wurtzite gallium phosphide, at 2 GPa by HSE06 hybrid DFT => calculated E_g 2.21 eV; vs observed: GaP (P63mc): band gap = 2.19 eV (nanostructure, film, 10 K, photoluminescence excitation)
AuCu4 [I4/mmm] by PET-MAD-S 1.6 (machine-learned potential) (remark: without LO-TO splitting) => highest Γ-point phonon frequency 234 1/cm
V3WTi2C6 [C2/m, #12] by r2SCAN meta-GGA => ρ 7.309 g cm⁻³, mean nearest-neighbour (NN) spacing 2.093 Å, unit-cell edge length a 5.200 Å, lattice parameter b 9.006 Å, unit-cell edge length c 5.191 Å, conventional unit cell angle β 109.5 degrees
MoTa2SnSe8 [P2/m, #10] by r2SCAN+rVV10 => ρ 7.252 g cm⁻³, mean nearest-neighbour (NN) spacing 2.568 Å, unit-cell edge length a 8.644 Å, lattice parameter b 3.560 Å, unit-cell edge length c 8.995 Å, conventional unit cell angle β 91.49 degrees
LiUO3 [R-3c, #167] by SevenNet-l3i5 (machine-learned potential) => c44 58.52 GPa, Hill-averaged Poisson ratio 0.318, aggregate compressional wave velocity V_P 4.978 km/s, polycrystalline shear wave velocity 2.572 km/s, θ_D from elastic constants 363.1 K
ordered Cs0.25Rb0.25K0.5SrBi [I4mm, #107] by GGA-PBEsol => threshold energy for strong absorption (10 per micrometer) 1.703 eV, power reflection coefficient at 589 nm 36.64 %, refractive index at 589 nm 3.754, optical constant k at λ = 589 nm 1.048, refractive index at 193 nm 0.720, optical constant k at λ = 193 nm 1.050
ScHI2 [R3m] by DFT-LDA => cell volume per atom 22.0 Å³/atom
BaRhBiO6 [P-31c, #163] by vdW-DF-C09 => net magnetization 0.22 μB/atom
Ca2MgAu4Ga3 [P-4m2] by r2SCAN meta-GGA => calculated E_g 0.00 eV
WMoSSe3 [P21/m], at 1.5 GPa by vdW-DF2 => cell volume per atom 22.1 Å³/atom
Bi5SiS4 [I4/m, #87] by PET-OMAD-S (machine-learned potential) => formation energy -0.12 eV atom⁻¹
ordered Mg0.2Zn0.8O [Immm, #71], +1% biaxial strain in the (001) plane by r2SCAN meta-GGA (remark: doubtful) => m_h* (harmonic average over directions) 0.902 m_0
Pt2GaSn [Fdd2, #43] by MACE-MPA-0 (machine-learned potential) => K_0 108 GPa
AlNbF8 [Amm2, #38] by r2SCAN+D3(BJ) (remark: doubtful) => m_h* (harmonic average over directions) 8.902 m_0
AuS2Br [C2221] by r2SCAN+D3(BJ) (remark: doubtful) => m_h* (harmonic average over directions) 1.008 m_0
Mg2Sc6N [Fm-3m, #225] by r2SCAN meta-GGA => K_0 65 GPa